First-principles data

| compound | symmetry | system | lab value | method | result |
|---|---|---|---|---|---|
| Ag2CO3 | P21/m | +3.6% shear strain between [100] and [010] | unstrained Ag2CO3 (monoclinic, P21/m): band gap = 2.36 eV (powder, UV-vis diffuse reflectance) | PBE+D3 | calculated band gap 0.46 eV |
| Mg$_{2}$AsCl | No. 160 | (0001) plane strained biaxially by +3% | - | DFT-PBEsol | strain normal to the (0001) plane -4.954 % |
| FeCoSr$_{2}$F$_{9}$ | No. 4 | - | - | PBE+U | lattice constant a 5.710 Å; lattice constant b 7.528 Å; lattice constant c 8.690 Å; β of the conventional cell 92.70 ° |
| Sb | - | 2D form, both in-plane lattice constants changed by -1% | - | DFT (LDA) | energy relative to the unstrained cell 3.282 meV/atom; mean in-plane stress, positive in tension -0.817 N/m |